DFT results

Zn5MnPt6 (space group Immm); SevenNet-0 (machine-learned potential) (remark: not the ground state); shear modulus (Hill average) 34.41 GPa; Young's modulus (Hill average) 96.81 GPa; Poisson's ratio (Hill average) 0.407; longitudinal speed of sound in a polycrystal 3.876 km/s; transverse speed of sound in a polycrystal 1.536 km/s; elastic Debye temperature 211.4 K
Nb2SnVS8 (space group Pmm2); HSE06+D3(BJ) (remark: doubtful: it includes the strain energy of another functional's geometry); energy of formation -0.89 eV/atom
VGe2 (space group I4/mmm); DFT (PBEsol); bulk modulus 147 GPa
Mn5SeTe4 (space group I-4m2), keeping the Cd5SeTe4 lattice; r2SCAN meta-GGA; shear modulus (Hill average) 14.37 GPa; Young's modulus (Hill average) 37.18 GPa; elastic constant C11 52.40 GPa; elastic constant C12 14.66 GPa; elastic constant C13 23.69 GPa; elastic constant C33 41.81 GPa
FeIr4In3 (space group P4/mmm), +2.4% isotropic strain within the (001) plane; HSE06 hybrid DFT; density of states within about 0.2 eV of the Fermi level 0.257 states/eV per atom; spin polarisation near the Fermi level -23.38 %; largest spin moment on one atom 3.754 μB
Ti4SeS3Te4 (space group Cm); rev-vdW-DF2; energy of formation -1.05 eV/atom
UFe4Si4 (space group I4/m); DFT (PBEsol) (remark: not the ground state); density of states within about 0.2 eV of the Fermi level 1.169 states/eV per atom; spin polarisation near the Fermi level 43.86 %; largest spin moment on one atom 1.517 μB
CoIr6Al (space group P4/mmm); PET-OMat-S (machine-learned potential); elastic constant C44 183.4 GPa; highest zone-centre vibration of the computed cell 282.0 cm⁻¹; Poisson's ratio (Hill average) 0.267; longitudinal speed of sound in a polycrystal 5.125 km/s; transverse speed of sound in a polycrystal 2.891 km/s; elastic Debye temperature 397.6 K
TiAl3-type Pd3In (space group I4/mmm), -3% isotropic strain within the (001) plane; HSE06 hybrid DFT; density of states within about 0.2 eV of the Fermi level 0.300 states/eV per atom; mean Fermi velocity 9.001 10⁵ m/s
Pt3Se4Te2 (space group Cm); rev-vdW-DF2; density of states within about 0.2 eV of the Fermi level 0.345 states/eV per atom
NiPt (space group P2/m), ε = +3% along [001], all other strain components zero; HISS; net moment 0.76 μB/atom; vs experiment: unstrained Ni0.5Pt0.5 (alloy, Fm-3m): saturation moment per atom 0.22 μB (average moment per atom)
Sr4TeSe3 (space group P4/mmm); PET-MAD-S 1.6+D3(BJ) (machine-learned potential); volume 31.9 Å³/atom
LaYIr2Zn (space group Pmmn), at 4.5 GPa; DFT (PBEsol); density of states within about 0.4 eV of the Fermi level 0.573 states/eV per atom
RbF5 (space group I4_1/amd); r²SCAN+D3(BJ); hole mass (harmonic mean over directions) 0.548 m_e
Y2Co5P2 (space group P4/mmm); r2SCAN meta-GGA; density 7.074 g/cm³; mean distance to the nearest neighbour 2.367 Å; lattice constant a 3.873 Å; lattice constant c 8.362 Å; mean distance from the Co site to its first shell of neighbours 2.534 Å
Cr5B3 (space group I4/mcm), -1.5% biaxial strain in the (001) plane; DFT (PBEsol); volume 8.8 Å³/atom; vs experiment: unstrained Cr5B3 (I4/mcm): volume 9.18 Å³/atom (diffraction)
C2H12F6N6Ti (space group C2/m); rVV10 (remark: without LO-TO splitting); top optical phonon 3450 cm-1
SrO2 (space group Pnma), -1.6% isotropic strain within the (001) plane; DFT (PBEsol); median energy of the optical transitions 9.654 eV; energy relative to the unstrained cell 2.755 meV/atom; mean in-plane stress, positive in tension -1.493 GPa
CaBaTi2O6 (space group P4mm); DFT (PBEsol) (remark: doubtful); mean electron mass 0.60 m_e
PtPd6Ag (space group P4/mmm); PET-OMat-S (machine-learned potential) (remark: without LO-TO splitting); top optical phonon 204 cm-1
CoAu2AgIn (space group P3m1); DFT (PBEsol); density of states within about 0.2 eV of the Fermi level 0.873 states/eV per atom; spin polarisation near the Fermi level -51.34 %; largest spin moment on one atom 1.270 μB
Zr4LiC2Bi (space group P-6m2); MACE-MPA-0 (machine-learned potential); energy of formation -0.54 eV/atom
HfSn3S6Se2 (space group P3m1); HSE06+D3; calculated smallest direct gap 1.720 eV
NbTi2S2Se4 (space group P3m1); r2SCAN meta-GGA; calculated band gap 0.00 eV
Mg3Y4Co2 (space group P2/m), ε = +1.5% along [100], all other strain components zero; HSE06 hybrid DFT; density of states within about 0.2 eV of the Fermi level 0.560 states/eV per atom
C2F6Se (space group P21/m); evGW0@r²SCAN; calculated smallest direct gap 6.714 eV
CdGa2HfO6 (space group P-6m2); mBEEF (remark: doubtful: the cell isn't fully relaxed); volume 12.9 Å³/atom
CdZrO3 (space group R-3c); MACE-MPA-0 (machine-learned potential); volume 13.5 Å³/atom
SbH3 (space group Ama2); sX-LDA (remark: doubtful: it relaxed to a cell whose proportions differ from the given one's by over 8%); calculated smallest direct gap 3.277 eV
Ti4PbC2Se (space group P-6m2); PET-OMat-S (machine-learned potential); lowest optical phonon at the zone centre (negative if imaginary) 60.26 cm⁻¹
Sr3Sc2O7 (space group I4/mmm), ε_biax = +1.5% in the (001) plane, all other strains zero; MACE-MPA-0 (machine-learned potential); energy relative to the unstrained cell 5.264 meV/atom; mean in-plane stress, positive in tension 3.648 GPa
TiTaNbCo (space group F-43m), keeping the TiTaMoCo lattice; DFT-LDA; density of states within about 0.2 eV of the Fermi level 0.822 states/eV per atom; mean Fermi velocity 2.801 10⁵ m/s; largest spin moment on one atom 0.000 μB